Computed values

Neutral interstitial In (In$_{\mathrm{i}}$) in ordered In$_{0.625}$Ga$_{0.125}$Al$_{0.25}$As [Pm] (simulation box of 32 atoms) was studied in DFT-r2SCAN, where its calculated maximum gap around the Fermi energy equals 0.678 eV and its calculated ε(lowest unoccupied) − ε(highest occupied) equals 0.000 eV.

Ba$_{4}$N$_{2}$HBr [R$\bar{3}$m] was studied in DD-PBE0, where its calculated maximum gap around the Fermi energy equals 2.295 eV and its calculated ε(lowest unoccupied) − ε(highest occupied) equals 2.295 eV.

Within DFT-PBEsol, Mg$_{3}$Cd$_{3}$S$_{2}$Te$_{4}$ [P1] is found to have a calculated maximum gap around the Fermi energy of 1.120 eV and a calculated ε(lowest unoccupied) − ε(highest occupied) of 1.120 eV.

ordered GaP$_{0.75}$Sb$_{0.25}$ [I$\bar{4}$2m] was studied in AM05, where its calculated maximum gap around the Fermi energy equals 0.882 eV and its calculated ε(lowest unoccupied) − ε(highest occupied) equals 0.882 eV.

Within r2SCAN0, a Se-for-N substitution (Se$_{\mathrm{N}}$) in CuBC$_{4}$N$_{4}$ [P$\bar{4}$3m] (1/16 substitution) (remark: doubtful: the run may have ended in a false, metastable or unconverged electronic or spin state) is found to have a calculated maximum gap around the Fermi energy of 2.493 eV and a calculated ε(lowest unoccupied) − ε(highest occupied) of 0.000 eV.

beta-Sr$_{2}$SiO$_{4}$ was studied in MN12-SX, where its calculated maximum gap around the Fermi energy equals 6.258 eV and its calculated ε(lowest unoccupied) − ε(highest occupied) equals 6.258 eV.

ordered Sc$_{0.2}$In$_{0.6}$Ga$_{0.2}$N [Imm2] was studied in AM05, where its calculated maximum gap around the Fermi energy equals 0.409 eV and its calculated ε(lowest unoccupied) − ε(highest occupied) equals 0.409 eV.

Within r2SCAN+D3(BJ), ordered WSe$_{1.5}$Te$_{0.5}$ [P$\bar{6}$m2] is found to have a calculated maximum gap around the Fermi energy of 0.880 eV and a calculated ε(lowest unoccupied) − ε(highest occupied) of 0.880 eV.

P substituting for O in CaSnO3 [R-3] (1 in 24) was studied in SOGGA (remark: doubtful), where its calculated maximum gap around the Fermi energy equals 1.327 eV. Measurements on undoped CaSnO3 (R-3) find a band gap of 4.4 eV (powder, optical absorption).

Within DFT-HSE06, KAuSe$_{2}$ [P4/mbm] is found to have a calculated maximum gap around the Fermi energy of 1.659 eV and a calculated ε(lowest unoccupied) − ε(highest occupied) of 1.659 eV.

Within DFT-HSE06, a neutral Ga vacancy (V$_{\mathrm{Ga}}$) (next to 1 As and 3 Sb) in ordered Ga$_{0.8}$Al$_{0.2}$As$_{0.4}$Sb$_{0.6}$ [Cm] (simulation box of 30 atoms) is found to have a calculated maximum gap around the Fermi energy of 0.201 eV and a calculated ε(lowest unoccupied) − ε(highest occupied) of 0.000 eV.

A Pb-for-Ba substitution (Pb$_{\mathrm{Ba}}$) in BaScCuTe$_{3}$ [Cmcm] (1/6 substitution) was studied in DFT-HSE06, where its calculated maximum gap around the Fermi energy equals 0.983 eV and its calculated ε(lowest unoccupied) − ε(highest occupied) equals 0.983 eV.

Pb5Sn3SeTe7 [Cm] was studied in DFT-HSE06, where its calculated maximum gap around the Fermi energy equals 0.758 eV and its calculated ε(lowest unoccupied) − ε(highest occupied) equals 0.758 eV.

A neutral Cl vacancy (V$_{\mathrm{Cl}}$) in Cs$_{2}$AgFeCl$_{6}$ [Fm$\bar{3}$m] (simulation box of 40 atoms) was studied in r2SCAN+rVV10 (remark: not the ground state; doubtful: the run may have ended in a false, metastable or unconverged electronic or spin state), where its calculated maximum gap around the Fermi energy equals 0.394 eV and its calculated ε(lowest unoccupied) − ε(highest occupied) equals 0.000 eV. Experiment gives undoped Cs2AgFeCl6 (Fm-3m) a band gap of 1.55 eV.

Zr2TiS6 [P-3m1] was studied in HSE06+D3(BJ), where its calculated maximum gap around the Fermi energy equals 1.173 eV and its calculated ε(lowest unoccupied) − ε(highest occupied) equals 1.173 eV.

Na$_{3}$POS$_{3}$ [Cmc2$_{1}$] was studied in revPBE0, where its calculated maximum gap around the Fermi energy equals 4.911 eV and its calculated ε(lowest unoccupied) − ε(highest occupied) equals 4.911 eV.

Within LDA+U, a Pb-for-Li substitution (Pb$_{\mathrm{Li}}$) in cation-ordered rock-salt Li$_{3}$NbO$_{4}$ (1/12 substitution) is found to have a calculated maximum gap around the Fermi energy of 2.598 eV and a calculated ε(lowest unoccupied) − ε(highest occupied) of 0.000 eV.

A Se-for-S substitution (Se$_{\mathrm{S}}$) in BaCuAsS$_{4}$ [I$\bar{4}$] (with 3.12% selenium) was studied in WC, where its calculated maximum gap around the Fermi energy equals 1.228 eV and its calculated ε(lowest unoccupied) − ε(highest occupied) equals 1.228 eV.

A neutral Y vacancy in YScIn2N4 [Cmmm] (32-atom cell) was studied in DFT-HSE06 (remark: doubtful: the run may have ended in a false, metastable or unconverged electronic or spin state), where its calculated maximum gap around the Fermi energy equals 0.930 eV and its calculated ε(lowest unoccupied) − ε(highest occupied) equals 0.000 eV.

Within optB88-vdW, rhombohedral perovskite KNbO$_{3}$ is found to have a calculated maximum gap around the Fermi energy of 2.349 eV and a calculated ε(lowest unoccupied) − ε(highest occupied) of 2.349 eV.

Zr substituting for V in Ca3V2O8 [C2/m] (1 in 8) was studied in DD-RSH-CAM (remark: doubtful), where its calculated maximum gap around the Fermi energy equals 4.168 eV. When undoped Ca3V2O8 (R3c) is measured, the optical gap is 3.5 eV (fundamental absorption boundary, optical absorption).

Within HSE06+D3(BJ), an As-for-Se substitution (As$_{\mathrm{Se}}$) (site 4 of 4) in AlSe [P6$_{3}$mc] (1/24 substitution) is found to have a calculated maximum gap around the Fermi energy of 0.940 eV, a calculated ε(lowest unoccupied) − ε(highest occupied) of 0.409 eV, a net spin magnetic moment per cell of 1 Bohr magnetons and a maximum site-projected spin moment of 0.236 Bohr magnetons.

A Si-for-As substitution (Si$_{\mathrm{As}}$) (site 1 of 2) in Ga$_{5}$N$_{2}$As$_{2}$Sb [R3m] (1/8 substitution) was studied in r2SCAN0 (remark: doubtful), where its calculated maximum gap around the Fermi energy equals 0.207 eV, its calculated ε(lowest unoccupied) − ε(highest occupied) equals 0.000 eV, its net spin magnetic moment per cell equals 0.250 Bohr magnetons and its maximum site-projected spin moment equals 0.048 Bohr magnetons.

A W-for-Zr substitution (W$_{\mathrm{Zr}}$) in ZrGeO$_{4}$ [I4$_{1}$/a] (1/4 substitution) was studied in DD-PBE0 (remark: doubtful: the run may have ended in a false, metastable or unconverged electronic or spin state), where its calculated maximum gap around the Fermi energy equals 2.642 eV, its calculated ε(lowest unoccupied) − ε(highest occupied) equals 2.642 eV, its net spin magnetic moment per cell equals 2 Bohr magnetons and its maximum site-projected spin moment equals 1.234 Bohr magnetons.

Neutral interstitial O (O$_{\mathrm{i}}$) in CdFe$_{2}$O$_{4}$ [I4$_{1}$/amd] (simulation box of 28 atoms) was studied in HISS, where its calculated maximum gap around the Fermi energy equals 3.851 eV, its calculated ε(lowest unoccupied) − ε(highest occupied) equals 3.851 eV, its net spin magnetic moment per cell equals 0.000 Bohr magnetons and its maximum site-projected spin moment equals 4.255 Bohr magnetons. Experiment gives CdFe2O4 (Fd-3m) a band gap of 2.3 eV (n-type electrode).

A neutral Te vacancy (site 4 of 6) in Mg2Cd5HgTe8 [Cm] (32-atom cell) was studied in M06-SX, where its calculated maximum gap around the Fermi energy equals 1.429 eV and its calculated ε(lowest unoccupied) − ε(highest occupied) equals 1.429 eV.

An As-for-S substitution (As$_{\mathrm{S}}$) in stannite Ag$_{2}$CdSnS$_{4}$ (1/16 substitution) was studied in DFT-HSE06, where its calculated maximum gap around the Fermi energy equals 0.571 eV and its calculated ε(lowest unoccupied) − ε(highest occupied) equals 0.000 eV.

In substituting for Si in Cu2ZnSiSe4 [Pmn21] (1 in 4) was studied in DFT (LDA), where its calculated maximum gap around the Fermi energy equals 0.320 eV and its calculated ε(lowest unoccupied) − ε(highest occupied) equals 0.000 eV. Experimentally, undoped Cu2ZnSiSe4 (orthorhombic, wurtzite-derived, Pmn21) has a band gap of 2.2 eV.

Neutral interstitial Ge (Ge$_{\mathrm{i}}$) in GeSi$_{13}$ [Cm] (simulation box of 28 atoms) was studied in TPSS, where its calculated maximum gap around the Fermi energy equals 0.497 eV and its calculated ε(lowest unoccupied) − ε(highest occupied) equals 0.000 eV.

Within DFT-PBEsol, an Al-for-Ge substitution (Al$_{\mathrm{Ge}}$) (site 1 of 2) in YGe$_{2}$NbO$_{8}$ [I$\bar{4}$m2] (1/8 substitution) (remark: doubtful: the moment doesn't fit the electron count, so bands are partly filled on this k-mesh) is found to have a calculated maximum gap around the Fermi energy of 3.139 eV and a calculated ε(lowest unoccupied) − ε(highest occupied) of 0.000 eV.

CaPdO$_{3}$ [Cmcm] was studied in DFT (LDA), where its calculated maximum gap around the Fermi energy equals 0.673 eV and its calculated ε(lowest unoccupied) − ε(highest occupied) equals 0.673 eV.

Within DFT-HSE06, a neutral Ga vacancy (site 1 of 3) in InGa3Al3Sb7 [Imm2] (28-atom cell) (remark: doubtful: the run may have ended in a false, metastable or unconverged electronic or spin state) is found to have a calculated maximum gap around the Fermi energy of 0.658 eV.